Simulation summary

We ran r2SCAN on the strontium technetium silicide SrTc₂Si₂ (I4/mmm, No. 139) and found that its mass density is 6.06 g/cm³, its cohesion energy is 5.16 eV/atom and its electronic density of states at the Fermi level N(EF) is 0.511 per eV per atom.

We ran r²SCAN+rVV10 on HfS₂ (hafnium disulphide) (Fd3̄m, No. 227) (remark: without LO-TO splitting) and found that its highest phonon wavenumber at q = 0 (without LO–TO splitting) is 339 cm-1. In the lab, HfS2 (P-3m1) shows a highest zone-centre phonon of 336 cm⁻¹ (single crystal, Raman scattering).

When Y2Mo3Sn4 (Immm) is calculated with r2SCAN (remark: the magnetic order is undecided), the largest site-resolved magnetic moment is 0.47 Bohr magnetons, the spontaneous magnetization is 0.05 T, the magnitude of the spin polarization at the Fermi level is 16 % and the min(E_non-FM) − EFM is 0.0 meV per magnetic atom.

When AcRhSi (P4/nmm) is calculated with r2SCAN, the volume per atom is 25.0 Å³ per atom.